Computed values

rutile GeO2 (P42/mnm), +1% biaxial strain in the (001) plane | PBE+D3(BJ)-ATM | lowest optical phonon frequency at Γ (imaginary shown as negative) 149.7 cm-1 | ε∞ (isotropic average) 4.562 | static refractive index n(0) averaged over directions 2.136; vs experiment: unstrained GeO2 (P42/mnm): electronic permittivity = 4.1 (in the basal plane); unstrained GeO2 (tetragonal, rutile, P42/mnm): refractive index = 2.05
2H-GaAs | PBE+D3(BJ) | Voigt–Reuss–Hill shear modulus 41.89 GPa | VRH-averaged elastic modulus E 104.3 GPa | elastic modulus C11 130.0 GPa | elastic modulus C12 44.72 GPa | elastic modulus C13 27.79 GPa; vs experiment: GaAs (F-43m): Young's modulus = 123 GPa; GaAs (phase not stated): shear modulus = 46.6 GPa (isotropic average)
hawleyite (CdS), +1.5% isotropic strain within the (111) plane | TPSS | directionally averaged hole effective mass (harmonic mean) 0.341 m0 | elastic strain energy 3.347 meV per atom | half-trace of the in-plane stress tensor (compression negative) 1.364 GPa; vs experiment: unstrained CdS (P63mc): hole mass = 0.8 m_e (density-of-states)
KCdSb (P4/nmm), +1% isotropic strain within the (001) plane | WC | elastic strain energy 1.060 meV per atom | half-trace of the in-plane stress tensor (compression negative) 0.564 GPa
LiNbOH3 (P-1) | PBEsol (remark: doubtful: it includes the strain energy of another functional's geometry) | ΔEf -0.72 eV per atom
Cs2AgSbI6 (P4/mmm), +3.6% isotropic strain within the (100) plane | WC | average volume per atom 45.2 Å^3/atom
GeSiN2O (Cm), +1.5% uniaxial strain along [100], other dimensions held | PBEsol (remark: doubtful) | directionally averaged hole effective mass (harmonic mean) 2.595 m0
KF (Fm-3m), at 12 GPa | PBE | average volume per atom 15.7 Å^3/atom; vs experiment: KF (Fm-3m) at ambient pressure: volume = 19.11 Å³/atom (diffraction)